First-principles data

At the DFT (PBEsol) level, HfCoP (No. 189) shows an atomic volume of 13.3 Å³/atom.
According to AM05, BaAuCuZn (No. 160) has an atomic volume of 23.0 Å³/atom.
At the PET-OMAD-S (machine-learned potential) level, Tl$_2$SBr$_2$Cl$_4$ (No. 139) shows an atomic volume of 25.9 Å³/atom.
At the HSE06 hybrid DFT level, NiY2GeO6 (R-3) shows an atomic volume of 10.9 Å³/atom.
At the r2SCAN+SOC level, Y$_2$NBi (No. 129) (+1% (110) biaxial strain) shows an atomic volume of 23.8 Å³/atom.
At the r2SCAN meta-GGA level, CsNaOsO$_4$ (No. 82) shows an atomic volume of 23.4 Å³/atom.
At the DFT-LDA level, AgGa$_2$AsTe$_2$ (No. 119) shows an atomic volume of 26.5 Å³/atom.
At the DFT-LDA level, CdSnBiSb (No. 24) shows an atomic volume of 34.3 Å³/atom.
According to HSE06 hybrid DFT, SSe$_2$ (No. 92) has an atomic volume of 26.9 Å³/atom.
According to PET-MAD-S 1.6 (machine-learned potential), La$_2$Cu$_4$Zn$_2$GaSn (No. 21) has an atomic volume of 18.7 Å³/atom.
According to N12, LaPtGe3 (I4mm) has an atomic volume of 19.5 Å³/atom.
According to MACE-MPA-0 (machine-learned potential), Y$_3$IrZn$_2$ (No. 123) has an atomic volume of 21.9 Å³/atom.
According to N12, ordered In$_{0.5}$Ga$_{0.5}$O (No. 166) has an atomic volume of 12.6 Å³/atom.
At the vdW-DF2 level, Mg$_2$Ge (No. 189) shows an atomic volume of 21.3 Å³/atom.
At the DFT (PBEsol) level, ordered Mo$_{0.5}$W$_{0.5}$O$_3$ (No. 35) shows an atomic volume of 13.9 Å³/atom.
According to rev-vdW-DF2, Zn$_3$ScS$_4$ (No. 65) has an atomic volume of 17.1 Å³/atom.
At the EAM (force field) level, W5Ag (Cmmm) (+2% biaxial strain in the (001) plane) shows an atomic volume of 16.8 Å³/atom.
According to SevenNet-0 (machine-learned potential), WCrSi$_2$C$_4$ (No. 156) has an atomic volume of 11.0 Å³/atom.
At the r2SCAN meta-GGA level, AgInTe2 (I-42m) (+1% biaxial strain in the (110) plane) shows an atomic volume of 35.7 Å³/atom. In the lab, unstrained AgInTe2 (I-42d) shows a volume of 33.02 Å³/atom (diffraction).
At the MACE-MPA-0 (machine-learned potential) level, Rh$_2$NiAl (No. 123) shows an atomic volume of 13.1 Å³/atom.
At the r2SCAN+SOC level, CaCuAgIn (No. 216) shows an atomic volume of 19.9 Å³/atom.
According to MACE-MPA-0 (machine-learned potential), Ge2Sn4Se5Te (P3m1) has an atomic volume of 27.4 Å³/atom.
According to r2SCAN meta-GGA, CoV (No. 221) has an atomic volume of 12.1 Å³/atom.
At the PET-MAD-S 1.6+D3(BJ) (machine-learned potential) level, ZnSnPAs (No. 24) shows an atomic volume of 23.5 Å³/atom.